Compound & Symmetry & Case & experimental value & Method & Remark & Result \\
\hline
CaRhH3 & Pm-3m & - & - & r2SCAN & - & cell volume per atom 9.6 A^3/atom \\
NdTiGe & P4/nmm & (001) surface plane & - & PBEsol & - & work function Φ 2.69 eV \\
HoFeAl$_{5}$ & P4/mmm & (112) surface plane & - & r2SCAN & - & work function Φ 4.24 eV \\
Ba3Rh & Immm & - & - & r2SCAN & - & magnetization M 0.00 μB/atom \\
ZnZrN$_{2}$ & R$\bar{3}$m & - & - & HSE06 & - & calculated band gap 2.32 eV \\
La$_{4}$SiO$_{2}$ & Cmcm & - & - & r2SCAN & - & calculated density 6.43 g/cm^3; energy above the convex hull of competing phases 59 meV/atom; crystal binding energy relative to isolated atoms 5.68 eV atom⁻¹; DOS at the Fermi level 0.43 per eV per atom \\
ZrNb$_{2}$C$_{2}$ & R$\bar{3}$m & - & - & r2SCAN & - & bulk elastic modulus 227 GPa \\
Mn$_{6}$SiB$_{2}$ & Immm & - & - & r2SCAN & - & magnetization M 0.00 μB/atom \\
PtSe & P4$_{2}$/mmc & - & - & r2SCAN & - & elastic shear modulus 25 GPa; modulus of elasticity 71 GPa \\
MnNi$_{2}$ & Cmmm & - & - & r2SCAN & - & E$_{f}$ -0.19 eV atom⁻¹ \\
LaAg$_{2}$Al$_{3}$ & P6/mmm & (10$\bar{1}$0) surface plane & - & r2SCAN & - & E$_{surf}$ 1.04 J/m² \\
Ba$_{2}$ScO$_{4}$ & I4/mmm & - & - & r2SCAN & - & E$_{f}$ -3.01 eV atom⁻¹ \\
chalcopyrite magnesium silicon arsenide & - & start: r²SCAN & band gap = 1.83 eV & GW (G0W0 from r2SCAN) & - & calculated band gap 2.09 eV \\
La$_{15}$Ni$_{8}$O$_{32}$ & Cm & - & - & r2SCAN & - & E$_{f}$ -2.89 eV atom⁻¹ \\
Bi2Te3-type diindium tritelluride & - & - & - & r2SCAN+rVV10 & - & bulk elastic modulus 35 GPa \\
SrV$_{2}$O$_{5}$ & Pmmn & gap: HSE06, wavelength: 589, thickness: 500 & - & r2SCAN+U & - & calculated Kane parameter E$_{p}$ for the transition across the lowest direct bandgap 0.00 eV \\
Er2FeCo2 & Immm & - & - & r2SCAN & - & E$_{f}$ -0.16 eV atom⁻¹ \\
Hf1 O6 Ru1 Sr2 & P2$_{1}$/c & - & - & r2SCAN & the magnetic order is undecided & maximum magnetic moment on an individual atom 1.13 μB; magnetisation μ$_{0M}$ 0.18 T; magnitude of the spin polarization at the Fermi level 100 %; E(lowest non-FM order) − E(FM) 4 meV per magnetic atom \\
Ti$_{6}$O & P$\bar{3}$1c & - & - & r2SCAN+DMFT at 600 K with a fixed double counting, paramagnetic & - & band gap of the paramagnetic state from DMFT 0.0 eV; DFT+DMFT mass enhancement factor 1.18; DMFT-calculated electronic heat capacity coefficient per f.u. 10.0 mJ/(mol K²); equal-time local moment from DMFT 1.611 μB; long-time μ$_{loc}$ (DMFT) 0.08 μB \\
FeIrO$_{4}$ & Cmmm & - & - & r2SCAN+U & - & cell volume per atom 10.6 A^3/atom \\
Sc3AlC2 & P63/mmc & - & - & r2SCAN & - & elastic shear modulus 41 GPa; modulus of elasticity 106 GPa \\
Zr3GeO8 & I-42m & - & volume = 10.91 Å³/atom (diffraction) & AFQMC on the volume (with the RPA's size correction) & - & bulk modulus from auxiliary-field quantum Monte Carlo 221 GPa; AFQMC equilibrium volume 10.84 A^3/atom; volume correction ΔV/V from AFQMC -1.5 % \\
LiFe$_{2}$I$_{6}$ & C2/c & - & - & r2SCAN & - & magnetization M 0.00 μB/atom \\
MgAs$_{2}$ & I4$_{1}$22 & - & - & r2SCAN & - & E$_{f}$ -0.42 eV atom⁻¹ \\